Measurements on O2Sr (I4/mmm) find a highest zone-centre phonon of 865 cm⁻¹ (powder, Raman). r2SCAN gives O₂Sr [I4/mmm, #139] (remark: without LO-TO splitting) a maximum zone-center phonon frequency (no LO-TO splitting) of 928 cm-1.
HSE06 gives B₂CaS₄ [R-3, #148] (remark: without LO-TO splitting) a maximum zone-center phonon frequency (no LO-TO splitting) of 983 cm-1.
r2SCAN predicts that As₂CaZn₂ [P-3m1, #164] (remark: without LO-TO splitting) has a maximum zone-center phonon frequency (no LO-TO splitting) of 217 cm-1.
r2SCAN predicts that ClFSr [P-62m, #189] (remark: without LO-TO splitting) has a maximum zone-center phonon frequency (no LO-TO splitting) of 267 cm-1.
r2SCAN+rVV10 predicts that BNaO₇P₂ [Aem2, #39] (remark: without LO-TO splitting) has a maximum zone-center phonon frequency (no LO-TO splitting) of 1312 cm-1.
r2SCAN gives KLa₄NbO₁₅Ti₃ [P-3, #147] (remark: without LO-TO splitting) a maximum zone-center phonon frequency (no LO-TO splitting) of 833 cm-1.
r2SCAN gives BaF₆Th [Pm-3, #200] (remark: without LO-TO splitting) a maximum zone-center phonon frequency (no LO-TO splitting) of 541 cm-1.
r2SCAN predicts that Bi2(CO3)2(SO4) [P-421m] (remark: without LO-TO splitting) has a maximum zone-center phonon frequency (no LO-TO splitting) of 1493 cm-1.
r2SCAN predicts that ordered Hf₀.₅Zr₀.₅O₂ [I4₁/a, #88] (remark: without LO-TO splitting) has a maximum zone-center phonon frequency (no LO-TO splitting) of 712 cm-1.
r2SCAN+rVV10 predicts that CuPbS₃Sc [Cmcm, #63] (remark: without LO-TO splitting) has a maximum zone-center phonon frequency (no LO-TO splitting) of 312 cm-1.
PBEsol predicts that KN₃Th₂ [Immm, #71] (remark: without LO-TO splitting) has a maximum zone-center phonon frequency (no LO-TO splitting) of 504 cm-1.
r2SCAN+rVV10 predicts that HMoO₃ [P1, #1] (remark: without LO-TO splitting) has a maximum zone-center phonon frequency (no LO-TO splitting) of 3022 cm-1.
r2SCAN predicts that AlF₄Na [P2₁/c, #14] (remark: without LO-TO splitting) has a maximum zone-center phonon frequency (no LO-TO splitting) of 727 cm-1.
Experimentally, AlO(OH) (boehmite, orthorhombic, Cmc21) has a highest zone-centre phonon of 3290 cm⁻¹ (powder, 300 K, FTIR). HSE06 predicts that AlO(OH) [Pmn21] (remark: without LO-TO splitting) has a maximum zone-center phonon frequency (no LO-TO splitting) of 2874 cm-1.
r2SCAN predicts that Hf2ZrSe6 [P-31m] (remark: without LO-TO splitting) has a maximum zone-center phonon frequency (no LO-TO splitting) of 231 cm-1.
r2SCAN gives ScGaO3 [R3m] (remark: without LO-TO splitting) a maximum zone-center phonon frequency (no LO-TO splitting) of 656 cm-1.